Simulation summary

Crystal	Symmetry	Case	Theory	Remark	Result	observed
zinc-blende ZnSe	F-43m	-	LDA	doubtful	static dielectric constant 10.1	static permittivity = 9.1 (clamped)
PtTe2	P-3m1	-	r2SCAN	-	volume per atom 26.1 Å3/atom	volume = 24.43 Å³/atom (diffraction)
LaAgIn₃	I4mm, no. 107	-	PBEsol	-	resistivity–mean free path product in the basal plane 23.95 10⁻¹⁶ Ω m²; ρ × λ parallel to the c axis 75.50 10⁻¹⁶ Ω m²; Poisson's ratio ν_H in the Hill approximation 0.311; isotropic aggregate V_P 3.684 km s⁻¹; polycrystalline transverse sound velocity 1.931 km s⁻¹; Debye temperature from elastic constants 220.5 K	-
In₅AlN₃P₃	P3m1, no. 156	[0001]–[11̄00] shear strain: +5.4%	PBEsol	without LO-TO splitting	highest optical phonon frequency at Γ 675 1/cm	-
VRhCoZn	I-4m2	at 20 GPa	HSE06	-	calculated band-gap energy 0.00 eV	-
Sr4IrRu	P4/mmm	-	HSE06	-	volume per atom 31.6 Å3/atom	-
Na₂SnTeO₆	R3̄, no. 148	-	r2SCAN	-	lowest q = 0 optical phonon frequency ν_opt (minus sign if imaginary) 74.31 1/cm	-
ZnN₆	C2, no. 5	+3% [100] uniaxial strain	PBEsol	-	static dielectric constant 5.1	-